Simulation summary

According to DFT (r2SCAN), CdHg2Zn2Te5 (Imm2) (+2.25% uniaxial strain along [100]) has a volume of 32.8 Å³/atom. At the DFT (PBEsol) level, Al1 Lu2 O6 Sc1 (R3, no. 146) shows a volume of 11.5 Å³/atom. At the DFT (PBEsol) level, Co1 O3 Y1 (P4mm, no. 99) (external pressure of 6 GPa) shows a volume of 10.0 Å³/atom. According to MACE-MPA-0+D3(BJ) (machine-learned potential), S2 W1 (P6$_3$/mmc, no. 194) (-2.4% (0001) biaxial strain) has a volume of 17.4 Å³/atom. In experiments on unstrained S2 W1 (P63/mmc), the volume is 17.68 Å³/atom (diffraction). According to PBE+D3(BJ), In2SeS (P-6m2) (+0.75% biaxial strain in the (0001) plane) has a volume of 28.2 Å³/atom. At the MACE-MPA-0 (machine-learned potential) level, Mo3Re7 (P3m1) shows a volume of 15.5 Å³/atom. According to DFT (PBEsol), In3 O14 Si2 Sr3 Ta1 (P321, no. 150) has a volume of 14.3 Å³/atom. At the SCAN level, Hf1 Ir4 Sc1 (F-43m, no. 216) shows a volume of 15.9 Å³/atom.